DFT results

Crystal & Symmetry & Functional & Result & experimental value \\
\hline
trigonal PdAuPb$_2$ & P-3m1 & linear response in PBEsol & dimensionless e-ph coupling constant 0.58 & - \\
tetragonal lanthanum ditelluride & P4/nmm & r2SCAN+rVV10 & V/N 31.8 A^3/atom & volume 31.74 Å³/atom (diffraction) \\
orthorhombic LiCu$_5$P$_2$ & Immm & DFT-r2SCAN & ρ 5.99 g/cm^3; energy relative to competing phases 37 meV per atom; cohesive energy (E$_{coh}$) 3.68 eV atom⁻¹; electronic density of states at the Fermi level N(E$_F$) 0.24 per eV per atom & - \\
orthorhombic YSCl & Pmmn & r2SCAN+rVV10 & net spin moment 0.00 μB/atom & - \\
orthorhombic LiIr$_3$ & Imm2 & isotropic Eliashberg theory in PBEsol & superconducting transition temperature from isotropic Eliashberg theory 0.6 K & - \\
tetragonal Rb$_2$UTiO$_6$ & P4mm & DFT-HSE06 & calculated min. direct gap 3.55 eV; bandgap calculated with spin–orbit coupling (SOC) 3.28 eV & - \\
NbCo2P3 & P-6m2 & DFT-r2SCAN & V/N 13.1 A^3/atom & - \\
hexagonal SrCuSb & P-6m2 & DFT-r2SCAN & ρ(300 K) for 8 nm × 8 nm wire from r2SCAN 120.7 μΩ cm & - \\